With PBE+D4, we obtain for a (11-20)-oriented ordered GaP0.5Sb0.5 surface (space group R3m, #160) (slab thickness = 6.2 Å) an ionization energy of 4.90 eV.
Calculations on In4PSb2As (space group Pm, #6) with PBEsol yield an average nearest-neighbor distance around Sb (CN = 4) of 2.804 angstrom and an average nearest-neighbor distance around As (CN = 4) of 2.650 angstrom.
With PBE, we obtain for a substitutional potassium impurity at the barium site in Bi2Mg2Ba (space group P-3m1, #164) (1 out of 6) (remark: doubtful) a substitution energy of 1.55 eV.
With LDA (VWN), we obtain for the (110) surface of In (space group Im-3m) (13.4 Å film) (remark: doubtful: it includes the strain energy of another functional's geometry) a γ_surf of 0.52 J m-2. In experiments on In (phase not stated), the mean surface energy is 0.674 J/m² (high temperature, printed temperature unit doubtful).
With PBEsol, we obtain for a (10-10)-oriented ordered Ge0.75Sn0.25 surface (space group P-3m1, #164) (d_slab = 14.4 Å, hydrogen termination) an electron affinity (EA) of 4.08 eV.
With LDA, we obtain for a (11-20)-oriented MoSiC2 surface (space group P6_3mc, #186) (slab thickness = 4.6 Å) a DOS near E_F (about ±0.2 eV) of 0.315 states/eV per atom.
Calculations on AlIn2Sc2N5 (space group Imm2, #44) with PBEsol yield a computed E_g^dir of 1.467 eV.
With PBE, we obtain for the (110) surface of zinc-blende GaBi (space group F-43m) (6.7 Å film) (remark: doubtful) a WF of 4.18 eV.
Calculations on a (11-20)-oriented CaBa2F6 surface (space group P-3m1, #164) (slab thickness = 8.5 Å) with WC (remark: doubtful: it includes the strain energy of another functional's geometry) yield a γ_surf of 0.44 J m-2.
Calculations on a substitutional iron impurity at the indium site in zinc-blende indium monoantimonide (space group F-43m, #216) (1 out of 16) with PBEsol yield a net spin magnetization integrated over the cell of 3 μ_B and a maximum site-projected spin moment of 2.589 μ_B.
With PBE+D3(BJ), we obtain for Hf6S6Te5Se (space group P31m, #157) a computed band gap of 0.00 eV.
With r2SCAN, we obtain for a sheet of CdMnCl4 (space group C2/m) (2 layers) an ionization energy of 6.85 eV.
Calculations on a (010)-oriented ordered Sc0.75In0.25N surface (space group C2/m, #12) (slab thickness = 8.1 Å) with PBE yield an ionization energy of 3.78 eV.
With optB86b-vdW, we obtain for the (0001) surface of Y2O3 (space group R-3c) (5.1 Å film) an ionization energy of 3.54 eV.
With PBEsol, we obtain for the (11-20) surface of Pb2CGe (space group R3m) (4.0 Å film) an electron affinity (EA) of 3.99 eV.
Calculations on magnesium metagermanate (space group C2/m, #12) with MACE-MPA-0+D3(BJ) (machine-learned potential) yield a lowest optical phonon frequency at Γ (imaginary shown as negative) of 101.2 cm⁻¹.
With r2SCAN, we obtain for TiP-type HfP (space group P63/mmc) a DOS near E_F (about ±0.4 eV) of 0.274 states/eV per atom.
Calculations on SnSeS (space group Imma, #74) with PBE yield a computed band gap of 0.43 eV. When SnSeS (alloy, P-3m1) is measured, the band gap is 1.59 eV (nanostructure, diffuse reflectance).
With PBEsol, we obtain for a (110)-oriented body-centered cubic radium surface (slab thickness = 14.3 Å) a WF of 2.40 eV.
Calculations on Nb2LiNaO6 (space group R3, #146) with PBEsol (remark: doubtful: it includes the strain energy of another functional's geometry) yield a formation enthalpy of -2.59 eV per atom.
With PBE, we obtain for the (110) surface of SnGe (space group F-43m) (4.3 Å film, hydrogen-capped) an ionization energy of 4.81 eV.
Calculations on Mo (space group Im-3m) with r²SCAN+rVV10 yield a DOS near E_F (about ±0.4 eV) of 0.587 states/eV per atom.
With HSE06@PBE, we obtain for ordered Ge0.5Si0.5C (space group I-42d, #122) a computed E_g^dir of 2.389 eV.
Calculations on a neutral lead vacancy in PbLi3 (space group Fm-3m, #225) (periodic cell with 32 atoms) with PBE+D3(BJ) yield a DOS near E_F (about ±0.4 eV) of 0.324 states/eV per atom.
With B3LYP, we obtain for a substitutional tin impurity at the bismuth site (site 2 of 2) in AlFeBi2O6 (space group R3, #146) (1 out of 8) (remark: not the ground state) a computed largest energy gap near the Fermi level of 1.848 eV, a computed ε(lowest unoccupied) − ε(highest occupied) of 0.812 eV, a net spin magnetization integrated over the cell of 19 μ_B and a maximum site-projected spin moment of 4.119 μ_B.
With PBE, we obtain for Mg2SiGeO6 (space group R3, #146) a m_e* of 0.42 m_e.
Calculations on ordered Hf0.5Zr0.5O2 (space group Pc, #7) with PBEsol yield a cell volume per atom of 11.1 Å^3/atom.
With LDA, we obtain for Ga4In2PSb4As (space group Pm, #6) a cell volume per atom of 27.2 Å^3/atom.
With PBE, we obtain for TiZrBa2O6 (space group Fm-3m, #225) a VRH shear modulus G of 97.47 GPa, a VRH Young's modulus of 242.1 GPa, an energy of mixing ΔE_mix (reference states: BaZrO3 and BaTiO3, both in space group Pm-3m) of -1.923 meV atom⁻¹, a Poisson's ratio (Hill) of 0.242, a longitudinal wave velocity of the polycrystalline aggregate of 6.904 km/s and a transverse wave speed c_T in a polycrystalline solid of 4.030 km/s.
Calculations on TlCsClI (space group P4mm, #99) with PBE (remark: doubtful) yield a m_e* of 0.41 m_e.
Calculations on a (100)-oriented AlGa2P3 surface (space group Imm2, #44) (slab thickness = 5.8 Å) with LDA yield an electron affinity (EA) of 5.34 eV.
Calculations on B substituting for C (next to 6 Ta) in Ta2TiC3 (space group P-3m1) (1 in 12) with PBEsol yield a DOS near E_F (about ±0.4 eV) of 0.305 states/eV per atom.